First-principles data

WC run on hexagonal In4SnC2S in P-6m2 finished: DOS near E_F (about ±0.2 eV) = 0.250 states/eV per atom
rSCAN run on TaNiGa in Cmcm finished: DOS near E_F (about ±0.2 eV) = 0.392 states/eV per atom
PBEsol run on orthorhombic PtTeSe in Pmn21 finished: DOS near E_F (about ±0.2 eV) = 0.607 states/eV per atom
PBEsol run on trigonal InBP2 in P3m1, +0.75% biaxial strain in the (0001) plane finished: DOS near E_F (about ±0.2 eV) = 0.162 states/eV per atom, strain energy E_s = 0.935 meV per atom, average in-plane stress (tensile positive) = 1.232 GPa
LDA run on trigonal Au-Ga-Bi compound Au4Ga3Bi3 in P3m1, -0.5% biaxial strain in the (0001) plane finished: DOS near E_F (about ±0.2 eV) = 0.426 states/eV per atom
LDA run on tetragonal Co-Ni-Cu compound Co3NiCu2 in P4mm, +1% biaxial strain in the (001) plane finished: DOS near E_F (about ±0.2 eV) = 1.014 states/eV per atom, spin polarization around the Fermi energy = -64.17 %, largest local magnetic moment (spin contribution) = 1.535 μ_B
WC run on PdCu in P4/mmm, on the lattice of AuCu finished: DOS near E_F (about ±0.2 eV) = 0.692 states/eV per atom, mean Fermi velocity ⟨v_F⟩ = 4.602 10⁵ m/s
rSCAN run on tetragonal Sr2Zn4GeSi3 in P-4m2, +2% biaxial strain in the (001) plane finished: DOS near E_F (about ±0.2 eV) = 0.226 states/eV per atom
HSE06+D3(BJ) run on trigonal iron cobalt selenide (FeCoSe) in P-3m1 finished: DOS near E_F (about ±0.2 eV) = 0.105 states/eV per atom, spin polarization around the Fermi energy = -98.23 %, largest local magnetic moment (spin contribution) = 3.039 μ_B
TASK run on RaCrS2 in P4/nmm finished: DOS near E_F (about ±0.2 eV) = 0.117 states/eV per atom, spin polarization around the Fermi energy = 100 %, largest local magnetic moment (spin contribution) = 3.831 μ_B
r2SCAN run on tetragonal strontium ruthenium zirconium oxide (Sr2RuZrO6) in P4/mmm finished: DOS near E_F (about ±0.2 eV) = 0.200 states/eV per atom, spin polarization around the Fermi energy = -88.35 %, largest local magnetic moment (spin contribution) = 1.190 μ_B
HSE06 run on monoclinic Co-Ni-Cu compound CoNiCu5 in Cm finished: DOS near E_F (about ±0.2 eV) = 0.317 states/eV per atom, spin polarization around the Fermi energy = -10.05 %, largest local magnetic moment (spin contribution) = 2.167 μ_B
LAK run on orthorhombic Sr3PtAl2InPb2 in Amm2 finished: DOS near E_F (about ±0.2 eV) = 0.365 states/eV per atom
PBEsol run on Ti3Te in Pm-3n, +2% uniaxial strain along [001], other dimensions held finished: DOS near E_F (about ±0.2 eV) = 1.502 states/eV per atom, strain energy E_s = 4.773 meV per atom, axial stress under uniaxial loading (tensile positive) = 4.135 GPa
vdW-DF2 run on orthorhombic W-Mo-Ir-Cu compound WMoIrCu in Pmm2, +1% uniaxial strain along [010] finished: DOS near E_F (about ±0.2 eV) = 0.679 states/eV per atom, mean Fermi velocity ⟨v_F⟩ = 4.208 10⁵ m/s
LDA run on tetragonal Rh-Pd-Zn compound RhPd4Zn5 in P4/mmm, +3% uniaxial strain along [001] finished: DOS near E_F (about ±0.2 eV) = 0.357 states/eV per atom
r2SCAN+D3(BJ) run on trigonal In-Bi compound In4Bi in P-3m1, +3.6% shear strain between [0001] and [11-20] finished: DOS near E_F (about ±0.2 eV) = 0.408 states/eV per atom
optB88-vdW run on NiAs-type AlAs finished: DOS near E_F (about ±0.2 eV) = 0.205 states/eV per atom, mean Fermi velocity ⟨v_F⟩ = 6.607 10⁵ m/s
HSE06 run on cubic Mo in Im-3m, -2.25% biaxial strain in the (111) plane finished: DOS near E_F (about ±0.2 eV) = 0.424 states/eV per atom, mean Fermi velocity ⟨v_F⟩ = 10.26 10⁵ m/s
rMS-RPBEl run on hcp Ni in P63/mmc, +1.5% shear strain between [0001] and [1-100] finished: DOS near E_F (about ±0.2 eV) = 1.202 states/eV per atom, mean Fermi velocity ⟨v_F⟩ = 3.304 10⁵ m/s, spin polarization around the Fermi energy = -73.22 %, largest local magnetic moment (spin contribution) = 0.714 μ_B, strain energy E_s = 0.541 meV per atom, shear component of the stress tensor = 1.093 GPa [measured: unstrained Ni (Fm-3m): ordered moment 0.6 μB (for Ni, reduced to saturation at 0 K)]
AM05 run on rhombohedral Zr-Mn-Zn-Hg compound ZrMnZn3Hg in R3m, +1.6% uniaxial strain along [0001] finished: DOS near E_F (about ±0.2 eV) = 0.509 states/eV per atom, spin polarization around the Fermi energy = -30.86 %, largest local magnetic moment (spin contribution) = 2.509 μ_B
PBEsol run on tetragonal Sc-Ag-Al compound Sc5Ag4Al in P4/mmm, +0.75% biaxial strain in the (100) plane finished: DOS near E_F (about ±0.2 eV) = 0.768 states/eV per atom, strain energy E_s = 0.487 meV per atom, average in-plane stress (tensile positive) = 0.612 GPa
r2SCAN run on orthorhombic Au-Ag compound Au2Ag3 in Immm, +1.8% shear strain between [010] and [100] finished: DOS near E_F (about ±0.2 eV) = 0.236 states/eV per atom, strain energy E_s = 0.757 meV per atom, shear component of the stress tensor = 0.745 GPa
mTASK run on cubic Cd3SbBr3 in Pm-3m finished: DOS near E_F (about ±0.2 eV) = 0.064 states/eV per atom
r2SCAN run on AcRuCoO6 in P312, -3% biaxial strain in the (10-10) plane, other dimensions held finished: DOS near E_F (about ±0.2 eV) = 0.347 states/eV per atom, spin polarization around the Fermi energy = 99.98 %, largest local magnetic moment (spin contribution) = 1.622 μ_B, strain energy E_s = 25.71 meV per atom, average in-plane stress (tensile positive) = -10.66 GPa
HSE06 run on Au4NiCd in P4/mmm finished: DOS near E_F (about ±0.2 eV) = 0.289 states/eV per atom
PBEsol run on WNi4 in I4/m, +3% biaxial strain in the (110) plane finished: DOS near E_F (about ±0.2 eV) = 0.966 states/eV per atom, strain energy E_s = 21.73 meV per atom, average in-plane stress (tensile positive) = 9.680 GPa
LAK run on tetragonal GeTe in I4/mmm finished: DOS near E_F (about ±0.2 eV) = 0.245 states/eV per atom, mean Fermi velocity ⟨v_F⟩ = 7.747 10⁵ m/s
r2SCAN run on orthorhombic Ni-Cu compound Ni2Cu7 in Immm finished: DOS near E_F (about ±0.2 eV) = 0.627 states/eV per atom
SCAN+rVV10 run on tetragonal Ir-Zn-Ga compound Ir4ZnGa3 in P4/mmm finished: DOS near E_F (about ±0.2 eV) = 0.142 states/eV per atom
BEEF-vdW run on rhombohedral Pt-Ag-In compound Pt2AgIn4 in R-3m finished: DOS near E_F (about ±0.2 eV) = 0.445 states/eV per atom
PBEsol run on trigonal cobalt titanium silicide (Co3Ti2Si) in P-3m1 finished: DOS near E_F (about ±0.2 eV) = 0.820 states/eV per atom, spin polarization around the Fermi energy = 5.71 %, largest local magnetic moment (spin contribution) = 0.941 μ_B, spin-orbit-induced magnetic anisotropy energy (positive for an easy axis) = 0.023 meV per atom, MAE per unit volume (positive for easy-axis anisotropy) = 0.317 MJ/m³, orbital contribution to the magnetic moment of the most magnetic element = 0.022 μ_B